SevenNet-0 (machine-learned potential) run on delafossite CuAlO2 (space group R-3m, #166) finished: volume = 10.2 Å³ per atom [measured: volume = 10.04 Å³/atom (diffraction)]